DFT results

| compound | symmetry | case | functional | result | experiment |
|---|---|---|---|---|---|
| Co3AuSn2 | P-3m1 | magnetic ordering: ferromagnetic | PBEsol | lattice constant a 4.304 Å; lattice constant c 5.344 Å; density 11.84 g/cm³; mean distance to the nearest neighbour 2.584 Å | - |
| BaGeAs2O8 | C2/m | - | r2SCAN | lattice constant a 8.106 Å; lattice constant b 5.338 Å; lattice constant c 7.812 Å; density 4.811 g/cm³; mean distance to the nearest neighbour 1.794 Å; β of the conventional cell 95.03 ° | - |
| Ti3HfCN3 | P4/mmm | +1.5% uniaxial deformation along [110] | r2SCAN | lattice constant a 4.358 Å; lattice constant c 4.366 Å; density 7.534 g/cm³; mean distance to the nearest neighbour 2.179 Å; shortest distance from Hf to its first shell of neighbours 2.179 Å; longest distance from Hf to its first shell of neighbours 2.183 Å | - |
| C2N4O4S3 | C2/c | biaxially strained by -3% in the (001) plane | HSE06+D3 | lattice constant a 13.96 Å; lattice constant b 8.199 Å; lattice constant c 8.599 Å; density 2.034 g/cm³; mean distance to the nearest neighbour 1.370 Å; shortest distance from N to its first shell of neighbours 1.218 Å | C2N4O4S3 (C2/c): b = 8.436 Å (single crystal, 293 K, single-crystal X-ray diffraction, on the paper's own axes) |
| C2HgN2Se2 | P21/c | - | HSE06+D3 | lattice constant a 6.115 Å; lattice constant b 4.318 Å; lattice constant c 12.00 Å; density 4.306 g/cm³; mean distance to the nearest neighbour 1.540 Å; β of the conventional cell 92.17 ° | - |
| Pr2Fe2O3Se2 | I4/mmm | biaxially strained by +1.5% in the (001) plane | PBEsol | lattice constant a 3.997 Å; lattice constant c 17.59 Å; density 7.085 g/cm³; mean distance to the nearest neighbour 2.283 Å; shortest distance from Pr to its first shell of neighbours 2.316 Å; longest distance from Pr to its first shell of neighbours 2.316 Å | unstrained Pr2Fe2O3Se2 (I4/mmm): a = 4.045 Å |
| Mo3ReS6Te2 | Imm2 | biaxially strained by +0.75% in the (010) plane | r2SCAN+D3(BJ) | lattice constant a 3.252 Å; lattice constant b 25.78 Å; lattice constant c 5.661 Å; density 6.448 g/cm³; mean distance to the nearest neighbour 2.457 Å; shortest distance from Re to its first shell of neighbours 2.409 Å | - |
| CoCr2Se4 | C2/m | +1.5% biaxial strain in the (001) plane | PBEsol | lattice constant a 12.52 Å; lattice constant b 3.651 Å; lattice constant c 6.155 Å; density 6.488 g/cm³; mean distance to the nearest neighbour 2.445 Å; shortest distance from Se to its first shell of neighbours 2.404 Å | - |
| ordered K3Zn0.5Cd0.5H5 | I-42m | biaxially strained by +2% in the (001) plane | r2SCAN | lattice constant a 7.678 Å; lattice constant c 11.26 Å; density 2.113 g/cm³; mean distance to the nearest neighbour 2.174 Å; shortest distance from H to its first shell of neighbours 1.652 Å; longest distance from H to its first shell of neighbours 2.821 Å | - |
| W2S3 | P21/m | biaxially strained by -0.5% in the (001) plane | r2SCAN | lattice constant a 6.097 Å; lattice constant b 3.198 Å; lattice constant c 8.704 Å; density 9.304 g/cm³; mean distance to the nearest neighbour 2.398 Å; shortest distance from W to its first shell of neighbours 2.339 Å | - |
| Ti2BN | Cmcm | - | r2SCAN | lattice constant a 3.143 Å; lattice constant b 17.12 Å; lattice constant c 3.012 Å; density 4.939 g/cm³; mean distance to the nearest neighbour 1.957 Å; shortest distance from Ti to its first shell of neighbours 2.005 Å | - |
| Cu2Ag | P63/mmc | - | r2SCAN | lattice constant a 4.319 Å; lattice constant c 5.112 Å; density 9.449 g/cm³; mean distance to the nearest neighbour 2.514 Å; shortest distance from Ag to another atom 2.494 Å | - |
| Fe5Zn | Cmmm | - | PBEsol | lattice constant a 3.965 Å; lattice constant b 11.85 Å; lattice constant c 2.876 Å; density 8.468 g/cm³; mean distance to the nearest neighbour 2.424 Å | - |
| TiPdNiGa | F-43m | - | r2SCAN | lattice constant a 6.042 Å; density 8.514 g/cm³; mean distance to the nearest neighbour 2.616 Å | - |
| ScAg2O4 | I41/a | biaxially strained by -2% in the (001) plane | r2SCAN | lattice constant a 5.629 Å; lattice constant c 9.984 Å; density 6.817 g/cm³; mean distance to the nearest neighbour 2.063 Å; shortest distance from O to its first shell of neighbours 2.044 Å; longest distance from O to its first shell of neighbours 2.352 Å | - |
| Y2Re2CSi2 | C2/m | P = 3 GPa | r2SCAN | lattice constant a 10.85 Å; lattice constant b 3.972 Å; lattice constant c 6.882 Å; density 8.735 g/cm³; mean distance to the nearest neighbour 2.271 Å; shortest distance from Si to its first shell of neighbours 2.434 Å | - |